Calculated properties

compound; symmetry; system; theory; remark; result; measured
Mg2GaAl3O8; R3m, no. 160; -; DD-RSH-CAM; -; calculated band gap 7.50 eV; -
Pt2Si3; P63/mmc; +2% biaxial strain in the (10-10) plane; hybrid DFT (HSE06); -; calculated band gap 0.00 eV; -
Ni5Ag3; Fmmm; -; DFT (r2SCAN); -; volume per atom 13.1 A^3/atom; -
cubic BaSi2; -; +2.4% biaxial strain in the (001) plane, other dimensions held; SG4; -; "strain energy 10.99 meV atom⁻¹; average in-plane stress (σ_xx + σ_yy)/2 (tensile > 0) 2.906 GPa"; -
BaIrPbO6; P312, no. 149; -; DFT (r2SCAN); -; "mass density 7.024 g/cc; average nearest-neighbor distance ⟨d_NN⟩ 2.054 angstrom; cell length a 5.531 angstrom; cell length c 5.645 angstrom; Pb-site bond length averaged over the 6 nearest neighbours 2.195 angstrom"; -
Ag2CuSnS4; I-42m, no. 121; -; DFT (r2SCAN); -; average DOS within approximately ±0.2 eV of the Fermi level 0.614 states/eV per atom; -
GeH3BrClF; Pnma, no. 62; -; PET-MAD-S 1.6+D3(BJ) (machine-learned potential); -; minimum optical phonon frequency ω_min at the Γ point (imaginary modes negative) 26.32 cm-1; -
Li2TeBr6; R-3, no. 148; -; MACE-MPA-0+D3(BJ) (machine-learned potential); -; volume per atom 27.4 A^3/atom; -
Na2Zn2AsP; P-4m2, no. 115; -; TPSS; -; volume per atom 19.9 A^3/atom; -
LaScP2; R-3m; -; hybrid DFT (HSE06); -; average DOS within approximately ±0.2 eV of the Fermi level 0.057 states/eV per atom; -
Y6Au4AlGa; Pmmm, no. 47; -; PET-OMat-S (machine-learned potential); -; volume per atom 23.3 A^3/atom; -
Cu3NbSe4; I-42m, no. 121; -; vdW-DF2; doubtful: the gap is so narrow that the bands may be inverted; CBM effective mass 0.44 m0; -
VMnIrRh; Pmmm, no. 47; +1.5% biaxial strain in the (001) plane; DFT-LDA; -; "orbital part of the moment on the most strongly magnetic element 0.028 Bohr magnetons; strain energy 7.854 meV atom⁻¹; average in-plane stress (σ_xx + σ_yy)/2 (tensile > 0) 6.348 GPa"; -
MnAlB; C2/m, no. 12; +3.6% biaxial strain in the (001) plane, other dimensions held; HISS; -; "calculated minimum direct band gap 0.992 eV; strain energy 38.87 meV atom⁻¹; average in-plane stress (σ_xx + σ_yy)/2 (tensile > 0) 15.84 GPa"; -
CS14; R-3m, no. 166; -; PET-MAD-S 1.6+D3(BJ) (machine-learned potential); -; volume per atom 25.7 A^3/atom; volume 25.30 Å³/atom (diffraction)
ZnIn2GeO6; R3; -0.8% uniaxial strain along [0001]; hybrid DFT (HSE06); -; mean lateral strain ε_lat 0.135 %; -
Ca2ScMoO6; C2/m, no. 12; -; MS-PBEl; doubtful; "spin polarization near E_F 99.52 %; max. atomic spin moment m_s 0.821 Bohr magnetons"; -
SrAg2SnS3Se; P2_1, no. 4; -; DFT (r2SCAN); -; CBM effective mass 0.29 m0; -
La4PSe3; I4/mmm; -; PET-MAD-S 1.6 (machine-learned potential); -; minimum optical phonon frequency ω_min at the Γ point (imaginary modes negative) 62.93 cm-1; -
MnPt9Au2; P4/mmm; +1.5% biaxial strain in the (100) plane, other dimensions held; OFR2; -; "average DOS within approximately ±0.4 eV of the Fermi level 0.955 states/eV per atom; spin polarization near E_F 5.18 %; max. atomic spin moment m_s 3.887 Bohr magnetons"; -
Cd4PbS3Te2; Cm; -; SCAN+rVV10; -; calculated band gap 1.43 eV; -
Mn4GaAl3; Pmmm, no. 47; spins ferromagnetic; WC; -; "average DOS within approximately ±0.4 eV of the Fermi level 0.594 states/eV per atom; spin polarization near E_F -33.07 %; max. atomic spin moment m_s 2.461 Bohr magnetons"; -
In5N3As2; R3m; -; BEEF-vdW; doubtful; average DOS within approximately ±0.2 eV of the Fermi level 0.103 states/eV per atom; -
AgPd5; C2/m; -; MACE-MPA-0 (machine-learned potential); -; formation energy -0.01 eV atom⁻¹; -